TlC6OF5 (P-1): theory against experiment

Volume. Experiment gives 13.41 Å³/atom (213 K, diffraction). Calculations give 12.74 Å³/atom with r²SCAN+rVV10.